DFT results

## Y$_2$TaAsO$_8$ [Cm], -3% isotropic strain within the (100) plane
DFT (PBE) results
V/N: 12 A^3/atom

## Li$_5$PS$_4$Cl$_2$ [Amm2]
PET-MAD-S 1.6 (machine-learned potential) results
V/N: 18 A^3/atom

## L12 Ag$_3$In
AM05 results
ν$_{VRH}$: 0.372
polycrystalline longitudinal elastic wave velocity v$_l$: 3.627 km s⁻¹
aggregate shear-wave velocity V$_S$: 1.636 km s⁻¹
Debye characteristic temperature from elastic data: 209.1 K

## GaAl$_2$N$_3$ [Cm]
PET-OMat-S (machine-learned potential) results
V/N: 11 A^3/atom

## WMoGeSi3 [Cm], +3% biaxial strain in the (001) plane
DFT (PBEsol) results
V/N: 14 A^3/atom

## Ni$_8$SiGe$_3$ [P$\bar{6}$m2]
DFT (PBE) results
formation enthalpy: -0.3 eV atom⁻¹

## pretulite (scandium phosphate), -0.75% uniaxial deformation along [110]
DFT (PBEsol) results
unit cell dimension a: 6.575 Å
cell length c: 5.793 Å
volumetric mass density: 3.712 g/cc
mean NN distance: 1.645 Å
d$_{min}$(Sc–first shell): 2.148 Å
distance from scandium to the furthest atom in its first coordination sphere: 2.253 Å
expt.: unstrained ScPO4 (I41/amd): a = 6.589, c = 5.806 Å (diffraction); unstrained ScPO4 (tetragonal, I41/amd): density 3.7 g/cm³

## VNbO$_4$ [P$\bar{4}$m2]
DFT (PBE) results
net spin moment: 0.3 Bohr magnetons per atom

## SiGe [Pmm2]
Tersoff (force field) results
B$_0$: 86 GPa

## BaCaTi$_2$O$_6$ [Amm2], +1% isotropic strain within the (001) plane
DFT (PBE) results
remark: without LO-TO splitting
highest phonon wavenumber at q = 0 (without LO–TO splitting): 699 cm⁻¹

## Zn$_2$PBr, two-dimensional (2D) nanosheet
DFT (r2SCAN) results
remark: doubtful
EA: 3.4 eV

## LuTaPtZn [P4mm]
DFT (r2SCAN) results
V/N: 18 A^3/atom

## CoV2S2Se2 [Cm]
DFT (LDA) results
unit cell dimension a: 12.03 Å
lattice parameter b: 3.226 Å
cell length c: 5.826 Å
volumetric mass density: 6.269 g/cc
mean NN distance: 2.292 Å
interaxial angle β in the conventional cell: 116.2 deg

## AuMg [P6$_3$/mmc]
DFT (PBE) results
volumetric mass density: 8.622 g/cc
mean NN distance: 2.769 Å
unit cell dimension a: 4.243 Å
cell length c: 5.468 Å
average distance from the Mg site to its 6 nearest neighbors: 2.805 Å

## Pb2ZrTiO6 [P4mm]
MACE-MPA-0+D3(BJ) (machine-learned potential) results
energy per atom referenced to the Pmm2 structure: -7.87 meV per atom

## In$_2$Ga$_3$N$_2$As$_3$ [Imm2]
PET-OMAD-S (machine-learned potential) results
shear modulus (VRH average): 39.66 GPa
modulus of elasticity (Hill average): 103.2 GPa
ν$_{VRH}$: 0.301
empirically predicted hardness H$_V$: 5.988 GPa
polycrystalline longitudinal elastic wave velocity v$_l$: 4.850 km s⁻¹
aggregate shear-wave velocity V$_S$: 2.589 km s⁻¹

## cubic perovskite cesium magnesium fluoride, at the lattice parameters of RbMgF$_3$
GW (G0W0 from LDA) results
calculated band gap E$_g$: 11.0 eV

## AgCuAs2Te2 [Pmn2_1, no. 31]
DFT (PBE) results
D(E) averaged from about 0.4 eV below to about 0.4 eV above E$_F$: 0.237 states/eV per atom

## chalcopyrite-type zinc tin phosphide, uniaxially strained by +3% along [001], zero transverse strain
PBE0@PBE results
calculated band gap E$_g$: 2.1 eV
expt.: ZnSnP2 (chalcopyrite, I-42d): band gap 1.45 eV (300 K, direct, undoped)

## Mg$_2$Ge$_2$N$_3$Cl$_3$ [R3], +3.6% isotropic strain within the (10$\bar{1}$0) plane
hybrid DFT (HSE06) results
calculated band gap E$_g$: 2.9 eV

## LuAl3O6 [R3]
DFT (r2SCAN) results
electron effective mass m*: 0.40 m₀

## germanium dioxide [C222$_1$]
DFT (PBE) results
V/N: 17 A^3/atom
expt.: GeO2 (P42/mnm): volume 9.21 Å³/atom (diffraction)

## AuV$_3$O$_8$ [P2$_1$/m]
DFT (r2SCAN) results
largest single-site spin moment (m$_{max}$): 0.000 Bohr magnetons

## tetragonal lithium indium oxide, +3% isotropic strain within the (001) plane
DFT (PBEsol) results
V/N: 11 A^3/atom

## GaLuO$_3$ [C2/m]
DFT (PBE) results
formation enthalpy: -2.8 eV atom⁻¹

## BiCl3, sheet
DFT (r2SCAN) results
ionisation energy: 8.0 eV

## B$_2$Te$_5$ [I4/m]
DFT (r2SCAN) results
frequency of the lowest Γ-point optical mode (negative values denote imaginary frequencies): 80.31 cm⁻¹

## Co$_4$NiSi$_{10}$ [R$\bar{3}$m], +1% isotropic strain within the (0001) plane
DFT (PBEsol) results
V/N: 13 A^3/atom

## Mn2GaAlIn2 [P4mm]
DFT (r2SCAN) results
remark: not the ground state
D(E) averaged from about 0.2 eV below to about 0.2 eV above E$_F$: 0.422 states/eV per atom
DOS spin polarization near E$_F$: -25.03 %
largest single-site spin moment (m$_{max}$): 3.570 Bohr magnetons

## In$_3$Ga$_2$P$_2$As$_3$ [R3m], under 2 GPa pressure
DFT (r2SCAN) results
unit cell dimension a: 4.092 Å
cell length c: 50.44 Å
volumetric mass density: 5.247 g/cc
mean NN distance: 2.463 Å
d$_{min}$(As–first shell): 2.484 Å
distance from arsenic to the furthest atom in its first coordination sphere: 2.613 Å

## TiCoAl2 [Fm-3m]
DFT (r2SCAN) results
net spin moment: 0.4 Bohr magnetons per atom

## Co$_3$Pd [C2/m], in the ferromagnetic phase
DFT (PBEsol) results
net spin moment: 1.3 Bohr magnetons per atom